1. G-phase MnAl12, at a pressure of 5 GPa: LAK N(E) within ~0.4 eV of EF 0.235 states/eV per atom
2. Zr2IrRu3 (R-3m, No. 166), (0001) in-plane biaxial strain of -0.75%: r2SCAN energy relative to the unstrained structure 2.428 meV per atom, average of the two in-plane principal stresses (tension taken as positive) -3.139 GPa
3. InSc3N4 (Imm2, No. 44): r2SCAN bulk elastic modulus 166 GPa
4. Ag2RuBr6 (R-3): rev-vdW-DF2 ΔEf -0.5 eV per atom
5. MoPd4Ag (Pmmm, No. 47), (010) in-plane biaxial strain of +2.4%: r2SCAN maximum first-shell bond length around molybdenum 2.831 Å, relative change in the (010) interplanar spacing -2.857 %
6. AgKIn2O2 (Cm, No. 8): MACE-MPA-0 (machine-learned potential) min. optical phonon freq. at Γ (imag. as negative) 53.30 1/cm
7. Ba3Mg3CdAu4 (Cm, No. 8): WC (remark: doubtful: it includes the strain energy of another functional's geometry) ΔEf -0.6 eV per atom
8. AuSn (Cmmm, No. 65): r2SCAN volume 22 Å³ per atom; vs experiment: AuSn (P63/mmc): volume 22.35 Å³/atom (diffraction)
9. yttrium oxybromide (P4/nmm, No. 129): HSE06+BSE binding energy of the lowest Q = 0 exciton 0.467 eV, n(589 nm) with excitonic effects 2.061
10. K2SrPbSi2O7 (P3, No. 143): vdW-DF3-opt1 (remark: doubtful) hole effective mass (harmonic mean over directions) 7.928 mₑ
11. Hg4SSeTe2 (I-4): Stillinger-Weber (force field) volume 30 Å³ per atom
12. Zr4N2SbS (P-6m2, No. 187): PBEsol bulk elastic modulus 172 GPa
13. Ti2Rh (I4/mmm, No. 139), at a pressure of 5 GPa: r2SCAN+SOC N(E) within ~0.2 eV of EF 0.400 states/eV per atom, mean carrier speed at the Fermi energy 4.677 10⁵ m/s
14. magnesium acetylide (C2/m, No. 12): r2SCAN hole effective mass (harmonic mean over directions) 1.457 mₑ
15. SrMgSn2Se4 (Cmmm), -1.5% biaxial strain in the (100) plane: r2SCAN lattice parameter a 8.523 Å, unit-cell parameter b 11.72 Å, c 4.148 Å, crystal density 5.332 g cm⁻³, average nearest-neighbor distance 2.873 Å, d_min(Sn–first shell) 2.936 Å
16. Cd5BeSSe5 (P3m1, No. 156): GLLB-SC hole effective mass (harmonic mean over directions) 0.354 mₑ
17. CdHgSe2 (R3m, No. 160): Stillinger-Weber (force field) bulk elastic modulus 53 GPa
18. spinel GeFe2O4, -3% (111) biaxial strain, out-of-plane dimension fixed: PET-OMat-S (machine-learned potential) energy relative to the unstrained structure 22.70 meV per atom, average of the two in-plane principal stresses (tension taken as positive) -11.46 GPa
19. V3S2Se4 (P3m1, No. 156): r2SCAN+D3(BJ) crystal density 4.940 g cm⁻³, average nearest-neighbor distance 2.444 Å, lattice parameter a 3.275 Å, c 19.29 Å, ⟨dNN⟩ (V site, 6-fold coordination) 2.444 Å
20. Ag9Al5Si (R3, No. 146): HSE06 ΔEf 0.0 eV per atom
21. SrAsF (Cmcm, No. 63): PBEsol ΔEf -2.3 eV per atom
22. Cu4AlInS6 (Cm, No. 8), +1% strain applied along the [001] axis: r2SCAN+SOC computed energy band gap 0.0 eV
23. Ag4Au4Al (Cm, No. 8), (001) in-plane biaxial strain of +1%: EAM (force field) energy relative to the unstrained structure 0.871 meV per atom, average of the two in-plane principal stresses (tension taken as positive) 0.788 GPa
24. Sn3ZnS4 (R-3m): PBEsol ΔEf -0.4 eV per atom